GGA-PBEsol predicts that Hf3TiO8 in Immm has a mass per unit volume of 8.250 g/cm³, a mean nearest-neighbour (NN) spacing of 2.010 Å, a unit-cell parameter a of 6.297 Å, a unit cell dimension b of 6.742 Å, a cell parameter along the c axis of 6.745 Å and an average nearest-neighbor distance around Hf (CN = 6) of 2.077 Å.

LDA gives a Si(i)× center in GeSi3 in Cmcm (Si-rich limit, 32-atom supercell) (remark: doubtful: it includes the strain energy of another functional's geometry) an E_form of 3.1 eV.

GGA-PBEsol gives Si2CGe in P63mc an average DOS within approximately ±0.4 eV of the Fermi level of 0.200 states/eV per atom.

GGA-PBEsol gives a Te(Bi)× center in a sheet of MnBi2Te4 (simulation box of 28 atoms) an out-of-plane distance between the outermost atoms of 11.20 Å, a mean radial displacement of the defect's first coordination shell (positive outward) of 0.148 Å and a maximum host-atom displacement of 1.094 Å.

vdW-DF-cx gives the (11-20) HgZnSeTe surface in P3m1 (8.6-Å-thick slab) an electron affinity of 4.5 eV.

GGA-PBE gives a V(Nb)× center in NbWB4 in P-6m2 (simulation box of 48 atoms) a mean radial displacement of the defect's first coordination shell (positive outward) of -0.015 Å and a maximum host-atom displacement of 0.052 Å.

MACE-MPA-0 (machine-learned potential) predicts that a neutral O vacancy (next to 2 Si) in TiSi2O6 in C222 (36-atom cell, from the pure elements) has an E_form of 6.1 eV.

RPBE predicts that the (100) In2SeS surface in Pmn21 (8.1-Å-thick slab) has a calculated E_g (direct) of 1.287 eV.

HSE06@PBE gives a free-standing 2D crystal of WMoS4 in Pmmn (2 monolayers) a calculated E_g (direct) of 2.199 eV. As measured, bulk WMoS4 (alloy, P63/mmc) has a smallest direct gap of 1.92 eV (80 K, reflectance).

GGA-PBEsol gives chalcopyrite CdSnAs2 an E_form of -0.1 eV atom⁻¹. When CdSnAs2 (I-42d) is measured, the formation enthalpy is -60.7 kJ/mol.

GGA-PBE predicts that the (100) AlBP2 surface in C2/m (5.9-Å-thick slab) has an average DOS within approximately ±0.2 eV of the Fermi level of 0.164 states/eV per atom.

r²SCAN gives a C(i)× center in Co3NiSi8 in I4/mmm (simulation box of 24 atoms) an average DOS within approximately ±0.4 eV of the Fermi level of 0.169 states/eV per atom.